Calculated properties

GLLB-SC predicts that ZnSe has a computed smallest direct gap of 2.350 eV. Measurements on it find a band gap of 2.67 eV (zincblende).
PET-OMAD-S (machine-learned potential) predicts that InAl3 [Pm-3m] has a V/N of 18.6 Å³ per atom.
r²SCAN predicts that InGaN2 [R-3m] has a directional harmonic mean hole mass ⟨1/mh*⟩⁻¹ of 0.602 m0.
WC gives NaBr [Fm-3m] (at the lattice parameters of NaCl) a me* of 0.29 m0.
revPBE predicts that InP has a me* of 0.03 m0. Experiment gives it an electron mass of 0.08 m_e (cubic).
WC gives YKO2 [R-3m] a me* of 0.69 m0.
DFT-LDA gives TiPdGe [F-43m] (at 20 GPa) a computed smallest direct gap of 1.656 eV.
GGA-PBEsol predicts that InYN2 [R-3m] (at the lattice parameters of ScInN2) has an average nearest-neighbour interatomic distance of 2.273 angstrom and an avg. NN distance at the Y site (6 neighbors) of 2.302 angstrom.
GGA-PBEsol gives CuLi3 [Pm-3m] a computed Eg of 0.00 eV.
GGA-PBEsol gives AlInScN3 [P3m1] (remark: without LO-TO splitting) a highest Γ-point phonon frequency of 662 cm⁻¹.
EAM (force field) predicts that Al6WTi [P4/mmm] (remark: doubtful: it relaxed to a cell whose proportions differ from the given one's by over 8%) has a V/N of 16.8 Å³ per atom.
DFT-LDA gives Mg2CaAs2 [P-3m1] (under biaxial strain of +1.5% in the (0001) plane) a computed smallest direct gap of 1.237 eV.
DFT-LDA gives L12 HfAl3 [Pm-3m] a G_VRH of 72.38 GPa, a Young's modulus (Voigt–Reuss–Hill average) of 179.8 GPa, a C11 of 196.9 GPa, a C12 of 75.68 GPa, a C44 of 81.49 GPa and a VRH Poisson's ratio of 0.242.
PET-OMat-S (machine-learned potential) gives Ir2AgNi [P4/mmm] a G_VRH of 79.90 GPa, a Young's modulus (Voigt–Reuss–Hill average) of 213.9 GPa, a C11 of 323.7 GPa, a C12 of 196.6 GPa, a C13 of 180.3 GPa and a C33 of 251.6 GPa.
GGA-PBEsol predicts that antifluorite Rb2Se [Fm-3m] has a G_VRH of 7.06 GPa, a Young's modulus (Voigt–Reuss–Hill average) of 18.40 GPa, a C11 of 26.92 GPa, a C12 of 9.96 GPa and a C44 of 6.24 GPa.
PBE0@PBE predicts that rock-salt NaF [Fm-3m] (-3% uniaxial strain along [110]) has a computed smallest direct gap of 9.299 eV. Experiment gives unstrained NaF (NaCl structure, Fm-3m) a band gap of 11.6 eV.
r²SCAN predicts that alpha-Cr (under 8 GPa pressure) has an electronic density of states near the Fermi level (within about 0.2 eV) of 0.602 states/eV per atom and a mean magnitude of the group velocity on the Fermi surface of 5.834 10⁵ m/s.
GGA-PBEsol predicts that Al3Ag [I4/mmm] (at the lattice parameters of CuAl3) has an average nearest-neighbour interatomic distance of 2.756 angstrom and an avg. NN distance at the Ag site (12 neighbors) of 2.756 angstrom.
revPBE gives C [Fd-3m] (under biaxial strain of -1.6% in the (001) plane) a me* of 0.40 m0. In the lab, unstrained C (diamond, Fd-3m) shows an electron mass of 0.386 m_e (single crystal, conductivity, time-resolved cyclotron resonance).
PBEsol on HSE06 bands+SOC predicts that InAlO3 [R3m] (+2.4% biaxial strain in the (0001) plane) has an electron mobility (directional average, 300 K) of 289.6 cm²/Vs, an average electron mobility in the strained plane at 300 K of 311.4 cm²/Vs and an out-of-plane electron mobility at 300 K under in-plane strain of 246.0 cm²/Vs.
GLLB-SC gives SrCAs2 [R-3m] (remark: doubtful) a me* of 0.96 m0.
GGA-PBEsol predicts that TaMoN [P4/nmm] has an a of 3.068 angstrom, a cell parameter along the c axis of 7.752 angstrom, a ρ of 13.24 g/cm³ and an average nearest-neighbour interatomic distance of 2.169 angstrom. As measured, it has a = 3.081, c = 7.8 Å (Z phase, filled θ-CuTi type).
GGA-PBEsol predicts that CdY [Pm-3m] has an a of 3.689 angstrom, a ρ of 6.661 g/cm³ and an average nearest-neighbour interatomic distance of 3.194 angstrom. In the lab, CdY (Pm-3m) shows a = 3.719 Å (diffraction).
GGA-PBEsol gives In2Ni3S2 shandite an electronic density of states near the Fermi level (within about 0.2 eV) of 0.468 states/eV per atom.